According to LDA, Sb4S3Se3 in Pm (+1% uniaxial deformation along [010], cell otherwise fixed) has a harmonic average of the effective mass of holes over crystal directions of 0.939 m₀.
At the MACE-MPA-0 (machine-learned potential) level, perovskite potassium trifluorocobaltate(II) in Pm-3m shows an atomic volume of 14.3 Å³ per atom. In the lab, KCoF3 (Pm-3m) shows a volume of 13.49 Å³/atom (diffraction).
According to LDA, a sheet of Bi3SbSe6 has an electron affinity χ of 5.27 eV.
According to PBEsol, La2RuAlO6 in R-3 (-1.5% uniaxial deformation along [0001]) has an atomic volume of 11.4 Å³ per atom.